First-principles data

CsHgGaSe3 (space group C2/c) by DFT-r2SCAN -> cell volume per atom 31.6 Å^3/atom
LuHfN2 (space group I41/amd) by DFT-PBEsol -> cell volume per atom 12.0 Å^3/atom
Sr-Ga-Sn compound SrGaSn (space group P-6m2, no. 187) by DFT (LDA) -> cell volume per atom 26.6 Å^3/atom; vs lab value: SrGaSn (P63/mmc): volume = 27.91 Å³/atom (diffraction)
α-AlNaO2 by DFT-r2SCAN -> cell volume per atom 9.3 Å^3/atom
Ag2Zn2SiO5 (space group C2) by DFT-r2SCAN -> cell volume per atom 12.5 Å^3/atom
Lu4SiAsSe2 (space group P2/m) by DFT-r2SCAN -> cell volume per atom 22.9 Å^3/atom
Sn2TiCd9Na6O18 (space group C2, no. 5) by DFT-r2SCAN -> cell volume per atom 12.5 Å^3/atom
molybdenum technetium beryllium silicide (MoTc4BeSi2) (space group I4/mcm, no. 140) by DFT-r2SCAN -> cell volume per atom 13.0 Å^3/atom